First-principles data

[r²SCAN+D3] La10OSe14 [I4_1/acd]: ΔEf = -2.48 eV/atom
[DFT-LDA] tantalum tetrachloride [C2/m]: ΔEf = -1.55 eV/atom [lab value: formation enthalpy = -705 kJ/mol (monoclinic, 298 K)]
[optB88-vdW] CsCl-type cesium auride: ΔEf = -0.49 eV/atom
[DFT (PBEsol)] CdI2-type manganese(II) iodide: ΔEf = -0.32 eV/atom [lab value: formation enthalpy = -0.857 eV/atom (298 K)]
[revTPSS] Ta2AlC MAX phase: ΔEf = -0.59 eV/atom
[r²SCANh] rock-salt rubidium bromide [Fm-3m]: ΔEf = -2.02 eV/atom [lab value: formation enthalpy = -389.2 kJ/mol (298 K, thermochemical table)]
[HSE06+D3] orthorhombic copper cadmium germanium sulfide: ΔEf = -0.52 eV/atom
[vdW-DF-cx] Sr-åkermanite (strontium magnesium disilicate): ΔEf = -3.10 eV/atom [lab value: formation enthalpy = -921.74 kcal/mol, or -3.3309 eV/atom (298 K)]
[PET-OMATPES (a learned potential that was trained on r²SCAN), at its own relaxed structure and not DFT's] L12 ScRh3: ΔEf = -0.64 eV/atom [lab value: formation enthalpy = -206.8 kJ/mol, or -0.5358 eV/atom (powder, direct synthesis calorimetry)]
[B3LYP] chalcopyrite copper aluminum diselenide: ΔEf = -0.92 eV/atom
[rev-vdW-DF2] rock-salt lithium bromide [Fm-3m]: ΔEf = -1.61 eV/atom [lab value: formation enthalpy = -1.82 eV/atom (NaCl type, 298 K)]
[DFT (PBEsol)] ilmenite nickel titanate: ΔEf = -2.13 eV/atom [lab value: formation enthalpy = -1201 kJ/mol (298 K)]
[BLYP] La3LuSe6 [Pnnm]: ΔEf = -2.04 eV/atom
[DFT-LDA] manganese germanium diarsenide [I-42d]: ΔEf = 0.20 eV/atom
[optB88-vdW] Magnéli phase tetratitanium heptoxide: ΔEf = -3.27 eV/atom [lab value: formation enthalpy = -3404.5 kJ/mol, or -3.2078 eV/atom (single crystal, 298.15 K, 3rd law equilibria)]
[DFT (PBEsol)] K2Au2SnS4 [P-1]: ΔEf = -0.66 eV/atom
[revPBE+D3] Ta4AlC3 MAX phase: ΔEf = -0.64 eV/atom
[DFT (PBEsol)] PrNi5 [P6/mmm]: ΔEf = -0.24 eV/atom [lab value: formation enthalpy = -161 kJ/mol (298 K, aluminium solution calorimetry)]
[vdW-DF-cx] Bi3(TeO6)(BO3) [P63]: ΔEf = -1.52 eV/atom
[MS2] CdIn2S4 [Fd-3m]: ΔEf = -0.64 eV/atom
[r2SCAN meta-GGA] CsCl-type zirconium cobalt: ΔEf = -0.32 eV/atom [lab value: formation enthalpy = -71.6 kJ/mol (298 K, direct synthesis calorimetry)]
[r²SCAN+D3] NbNi3 [Pmmn]: ΔEf = -0.29 eV/atom [lab value: formation enthalpy = -130 kJ/mol, or -0.33 eV per atom (give or take 0.049, by calorimetry)]
[optB86b-vdW] NaYTe4O10 [P4_2/nbc]: ΔEf = -1.68 eV/atom
[PBE+D3] P2Se5 [P21/c]: ΔEf = 0.02 eV/atom
[r2SCAN meta-GGA] A15 V3Ge [Pm-3n]: ΔEf = -0.38 eV/atom [lab value: formation enthalpy = -141.2 kJ/mol, or -0.3659 eV/atom (cubic, 298 K)]
[HSEsol] huntite-type gadolinium iron borate: ΔEf = -2.44 eV/atom
[DFT-LDA] Gd4GaSbS9 [Aea2]: ΔEf = -1.65 eV/atom
[r2SCAN meta-GGA] kagome CsTi3Bi5: ΔEf = -0.39 eV/atom
[HSE06+D3] monoclinic zirconia: ΔEf = -3.64 eV/atom [lab value: formation enthalpy = -1097.5 kJ/mol (baddeleyite, 298.15 K)]
[HSE06+D3] Ag2GeS3 [Cmc2_1]: ΔEf = -0.28 eV/atom [lab value: formation enthalpy = -198 kJ/mol (298 K, EMF)]
[revTPSS] Ni2Mo3O8 [P6_3mc]: ΔEf = -1.52 eV/atom
[DFT-LDA] Sr2CuO2Cl2 [I4/mmm]: ΔEf = -2.40 eV/atom